Calculated properties

crystal  symmetry  case  functional  remark  net magnetic moment [μB/atom]  lab value
Pd2CoNi4  Imm2  on the lattice of Fe2CoNi4  PBEsol  -  0.70  -
Cu₅V  Cmmm, orthorhombic  on the lattice of VNi5  PBEsol  -  0.30  -
FeY₂O₄  I4/mmm, tetragonal  -  PBEsol  -  0.36  -
Ir₂MnTa  Pmmm, orthorhombic  at 6 GPa  MGGAC  not the ground state  0.00  -
Ir₂CoFe₁₃  P4/mmm, tetragonal  -  rev-vdW-DF2  -  2.17  -
sodium uranate(V) (NaUO₃)  Pm3̄m, cubic  -  TM  -  0.20  -
Heusler FeCo2Ge  Fm-3m  -  PBEsol  -  1.34  saturation moment per atom 1.425 μB (full-Heusler)
PdCo₃Fe₄B₄  Amm2, orthorhombic  +1.8% shear strain between [100] and [010]  PBEsol  -  0.82  -